{"formula": "AgSb(PO4)2", "sg": "P-3", "xc": "r²SCAN", "volume [Å³ per atom]": 13}
{"formula": "triclinic C14H17N3S", "sg": "P-1", "xc": "r²SCAN+rVV10", "volume [Å³ per atom]": 9}
{"formula": "trigonal AcGeIrO6", "sg": "P-31c", "xc": "r²SCAN", "volume [Å³ per atom]": 14}
{"formula": "monoclinic sodium indium tungstate (NaInW2O8)", "sg": "P2/c", "xc": "r²SCAN", "volume [Å³ per atom]": 12, "measured": "volume 12.27 Å³/atom (diffraction)"}